crystal  symmetry  case  theory  remark  result  observed
TiZrCN  P4/mmm  -  SevenNet-0 (machine-learned potential)  -  formation energy -1.26 eV/atom  -
(110) L10 NiPd surface  -  3.8 Å film  GGA-PBEsol  -  density of states within about 0.2 eV of the Fermi level 1.655 states/eV per atom; spin polarisation near the Fermi level -72.34 %; largest spin moment on one atom 0.922 μB  -
calcium tungsten nitride Ca$_{2}$WN$_{2}$  C2/m  (010) surface plane, 5.2 Å film  RPBE  -  work function 1.67 eV  -
Cd2SSe  P3m1  (11-20) surface, 6.3 Å film  GGA-PBEsol  -  mean distance to the nearest neighbour 2.507 Å; distance between the film's outermost nuclei 4.665 Å; shortest distance between two atoms 2.446 Å  -
lithium copper bromide LiCuBr$_{2}$  P$\bar{4}$m2  nanosheet, 2 layers  PBE+D3(BJ)  -  cleavage energy 0.30 J/m2  -
Sb$_{2}$Te$_{3}$  R$\bar{3}$m  nanosheet, 1 layer  MACE-MPA-0+D3(BJ) (machine-learned potential)  -  cleavage energy 0.51 J/m2  -
ZrSiC2  R3m  -  r²SCAN  -  lattice constant a 3.309 Å; lattice constant c 16.90 Å; density 4.456 g/cm³; mean distance to the nearest neighbour 1.973 Å; shortest distance between two atoms 1.890 Å  -
Mo2As2O  R-3m  (0001) surface, 18.9 Å film  r²SCAN  doubtful: it includes the strain energy of another functional's geometry  surface energy 0.55 J/m2  -
lithium aluminum indium selenide Li$_{2}$AlInSe$_{4}$  I$\bar{4}$  -  HSE06  -  computed band gap 3.23 eV  -
indium aluminum antimonide In$_{2}$AlSb$_{3}$  P3m1  -  HSE06@PBE  -  computed smallest direct gap 0.786 eV  -
Hf$_{2}$TiCN$_{2}$  P3m1  $\mathrm{Cl_{C}}$, 1 in 4  r²SCAN  doubtful  substitution energy 2.41 eV  -
tungsten sulfide WS$_{2}$  P6$_{3}$/mmc  nanosheet, 1 layer  LDA  -  ionization potential 5.93 eV  WS2 (R3m): ionisation energy = 5.74 eV (film, 1 layer)